Simulation summary

According to r²SCAN, TaP (I41md) (-1.6% uniaxial strain along [100]) (remark: without LO-TO splitting) has a highest-frequency Γ mode without LO–TO splitting of 412 cm^-1. Measurements on unstrained TaP (I41md) find a highest zone-centre phonon of 411 cm⁻¹ (single crystal, Raman at room temperature).
According to LDA, NaCuSe (P4/nmm, #129) (+2% uniaxial strain along [110], other dimensions held) (remark: without LO-TO splitting) has a highest-frequency Γ mode without LO–TO splitting of 205 cm^-1.
At the GGA-PBE level, MgTlH3 (Pm-3m, #221) (+2% biaxial strain in the (110) plane) (remark: without LO-TO splitting) shows a highest-frequency Γ mode without LO–TO splitting of 1082 cm^-1.
According to SevenNet-l3i5 (machine-learned potential), CsBiZr2O6 (P4/mmm, #123) (remark: without LO-TO splitting) has a highest-frequency Γ mode without LO–TO splitting of 729 cm^-1.
According to GFN1-xTB (tight binding), ordered Pb3SnSe1.5Te2.5 (Amm2, #38) (remark: without LO-TO splitting) has a highest-frequency Γ mode without LO–TO splitting of 184 cm^-1.
According to MACE-MPA-0 (machine-learned potential), MgPdF4 (Cmmm, #65) (remark: without LO-TO splitting) has a highest-frequency Γ mode without LO–TO splitting of 483 cm^-1.
At the PET-OMat-S (machine-learned potential) level, a sheet of MoS2 (remark: without LO-TO splitting) shows a highest-frequency Γ mode without LO–TO splitting of 460 cm^-1.
At the GGA-PBEsol level, ordered Sc0.5In0.5N (R-3m, #166) (+1.5% biaxial strain in the (0001) plane, other dimensions held) (remark: without LO-TO splitting) shows a highest-frequency Γ mode without LO–TO splitting of 556 cm^-1.
According to MACE-MPA-0 (machine-learned potential), Pt2Al3 (P-3m1) (-2.4% biaxial strain in the (0001) plane) (remark: without LO-TO splitting) has a highest-frequency Γ mode without LO–TO splitting of 339 cm^-1.
At the PET-MAD-S 1.6 (machine-learned potential) level, SrAl4 (I4/mmm) (+1.5% uniaxial strain along [001]) (remark: without LO-TO splitting) shows a highest-frequency Γ mode without LO–TO splitting of 345 cm^-1.
At the GGA-PBEsol level, AlBN2 (P3m1, #156) (remark: without LO-TO splitting) shows a highest-frequency Γ mode without LO–TO splitting of 1019 cm^-1.
According to GGA-PBEsol, KCd4P3 (R-3m) (-1.5% biaxial strain in the (0001) plane) (remark: without LO-TO splitting) has a highest-frequency Γ mode without LO–TO splitting of 279 cm^-1.